First-principles data

According to PBEsol, zinc-blende CdSe in F-43m has a bulk modulus of 53 GPa. Experiment gives CdSe (wurtzite, P63mc) a bulk modulus of 53.7 GPa.
According to PBEsol, cubic ordered Al0.25Ga0.75P in P-43m ((001) plane strained biaxially by +2.4%) has a lowest optical phonon at the zone centre (negative if imaginary) of 97.28 cm⁻¹.
According to RPBE, cubic K2SnBr6 in Fm-3m (biaxially strained by -1.5% in the (110) plane, cell otherwise fixed) has an energy relative to the unstrained cell of 1.572 meV/atom and a mean in-plane stress, positive in tension of -0.472 GPa.
At the SevenNet-l3i5 (machine-learned potential) level, cubic NiMn2Te4 in Fd-3m shows a volume of 24 Å³/atom.
At the rev-vdW-DF2 level, hexagonal WSbI in P-6m2 shows a formation energy of 0.5 eV/atom.
According to PBE+U, rhombohedral Bi2FeAlO6 in R3 (biaxially strained by +2% in the (0001) plane, cell otherwise fixed) (remark: not the ground state) has a net magnetic moment of 0.5 μB/atom.
At the PET-OMat-S (machine-learned potential) level, tetragonal La3Sc3Tl2C2 in P-4m2 ((001) plane strained biaxially by -3%) shows a volume of 23 Å³/atom.
At the r2SCAN level, PdAuSn8 in C222 (at 2 GPa) (remark: doubtful) shows a density of states at the Fermi level of 0.409 states/eV per atom.
According to PBEsol, monoclinic ordered Ga0.2Al0.8As in Cm (-3% [001] uniaxial strain, lateral dimensions fixed) has a hole mass (harmonic mean over directions) of 0.220 m_e, an energy relative to the unstrained cell of 9.391 meV/atom and a uniaxial stress, positive in tension of -4.398 GPa.
According to PBE+D3, orthorhombic ordered Ga1.5Al0.5NAs in Cmm2 ((001) plane strained biaxially by -2%) has a density of states within about 0.2 eV of the Fermi level of 0.160 states/eV per atom, an energy relative to the unstrained cell of 7.207 meV/atom and a mean in-plane stress, positive in tension of -3.050 GPa.
According to PBE, hexagonal Ti6AlSiC4 in P-6m2 ((0001) plane strained biaxially by +1%) has a lattice constant a of 3.108 Å, a lattice constant c of 18.08 Å, a density of 4.284 g/cm³, a mean distance to the nearest neighbour of 2.230 Å, a shortest distance from Al to its first shell of neighbours of 2.901 Å and a longest distance from Al to its first shell of neighbours of 3.108 Å. In the lab, unstrained Ti3Si0.5Al0.5C2 (alloy, P63/mmc) shows a density of 4.35 g/cm³ (polycrystal, 298 K).
At the SevenNet-l3i5 (machine-learned potential) level, LiScNbS4 in P2/m shows a formation energy of -1.4 eV/atom.
At the HSE03 level, trigonal Al3PAs2 in P3m1 shows a calculated smallest direct gap of 2.649 eV.
At the rSCAN level, Li3Fe3PtO8 in R-3m (remark: not the ground state) shows a net magnetic moment of 1.0 μB/atom.
According to PET-MAD-S 1.6+D3(BJ) (machine-learned potential), trigonal ordered In0.25Ga0.75S in P3m1 (remark: without LO-TO splitting) has a highest zone-center phonon frequency of 353 cm-1.
According to GW (G0W0 from PBE), rhombohedral NaNbO3 in R3m has a calculated smallest direct gap of 4.745 eV. Measurements on NaNbO3 (Pbcm) find a smallest direct gap of 4.45 eV (295 K, spectroscopic ellipsometry).